{"formula": "rock-salt VN", "sg": "Fm-3m", "xc": "r²SCAN", "elastic constant C44 [GPa]": 140.8, "Poisson's ratio (Hill average)": 0.278, "longitudinal speed of sound in a polycrystal [km/s]": 9.563, "transverse speed of sound in a polycrystal [km/s]": 5.300, "elastic Debye temperature [K]": 856.2, "measured": "Debye temperature = 420 K (B1, calorimetric, computed per mole of metal atoms only, low-temperature specific heat); VN (Fm-3m): C44 = 133 GPa (film, line-focus acoustic microscopy), Poisson's ratio = 0.256 (film, VRH average of measured elastic constants)"}
{"formula": "InFeO3", "sg": "R-3c", "xc": "DFT-LDA", "net moment [μB/atom]": 0.41}
{"formula": "CuCa2B2O6", "sg": "#166", "case": "at 12 gigapascals", "xc": "GGA-PBE", "density of states within about 0.4 eV of the Fermi level [states/eV per atom]": 0.186, "spin polarisation near the Fermi level [%]": -81.65, "largest spin moment on one atom [μB]": 0.676}
{"formula": "ordered Zr0.25Ti0.75O2", "sg": "#21", "xc": "SevenNet-l3i5+D3(BJ) (machine-learned potential)", "energy of formation [eV/atom]": -3.11}